DFT results

We ran HSE06 on GaInZnO4 (R3m, no. 160) and found that its calculated smallest direct gap is 3.01 eV and its calculated band-gap energy (incl. SOC) is 3.00 eV. Experiment gives GaInZnO4 (R-3m) a band gap of 3.5 eV (single crystal) and a band gap of 3.27 eV (powder, optical gap).
When CuHg2AlTe4 (Pmn21) is calculated with r2SCAN, the magnetization M is 0.00 Bohr magnetons per atom.
We ran r2SCAN on Co3FeB4 (Pm, no. 6) (remark: the magnetic order is undecided) and found that its magnetization M is 0.13 Bohr magnetons per atom.
We ran r2SCAN on the (061) facet of Al2CoMn2B2 (Cmmm, no. 65) and found that its surface energy γ is 1.99 J/m^2.
We ran r2SCAN, for the best-conducting or the mean polarisation on CdZr3O (Pm-3m, no. 221) (remark: above a zero of ε1 at 1.24 eV that is too damped to count) and found that its lowest plasmon energy (best-conducting or mean polarization) is 8.45 eV.
When Fe3Si (Fm-3m) is calculated with r2SCAN+DMFT at 600 K with a fixed double counting, paramagnetic, with an assumed rate for phonons, the DMFT resistivity at 600 K is 168 uOhm cm and the thermopower at 600 K from DMFT is -16.2 uV/K.
We ran r2SCAN on LaTe3 (Cmcm, no. 63) and found that its spin polarization of the current (negative for minority spin) is 0.00 %, its lowest intraband plasma frequency over all polarization directions is 0.43 eV, its ħω_p (largest principal component) is 6.99 eV, its product of bulk resistivity and electron mean free path is 22.1 10⁻¹⁶ Ω m², its product of bulk resistivity and mean free path along the most favourable axis is 14.7 10⁻¹⁶ Ω m² and its r.m.s. velocity on the Fermi surface is 14.44 10⁵ m/s.
We ran Meep, on r2SCAN on Er3Pd8Sb4 (Fm-3m) and found that its polarization extinction ratio (PER) of the wire grid at 365 nm is 25.5 dB and its WGP transmittance at 365 nm is 65 %.
When Ga2Si2O7 (P21/c, no. 14) is calculated with HSE06, the static εr is 8.1.
When the (210) facet of InLiGe2O6 (Pbca, no. 61) is calculated with r2SCAN+rVV10, the valence band maximum below the vacuum level is 7.64 eV.
When the (201) facet of SnIn2 (C2/m, no. 12) is calculated with r2SCAN+rVV10, the surface energy γ is 0.49 J/m^2.
We ran HSE06 on LaCO (C2/m) and found that its calculated band gap is 4.34 eV.
When Sc2YN3 (P-3m1, no. 164) is calculated with r2SCAN, the density is 4.91 g cm⁻³, the ΔE vs. competing phases is 54 meV per atom and the cohesive energy per atom is 6.48 eV atom⁻¹.
When the (001) facet of CoHoSi2 (Cmcm, no. 63) (spin polarization neglected) is calculated with r2SCAN, the electron work function is 4.18 eV.
When Ta2MgN4 (Cmcm, no. 63) is calculated with r2SCAN, the ω_max(Γ) without LO-TO splitting is 869 cm⁻¹, the min. optical phonon freq. is 22 cm⁻¹ and the root mean square phonon frequency ω_rms is 423 cm⁻¹.
We ran HSE06 on MgAg2GeS4 (Pc, no. 7) and found that its calculated smallest direct gap is 2.60 eV, its density is 4.04 g cm⁻³ and its ΔE vs. competing phases is -18 meV per atom.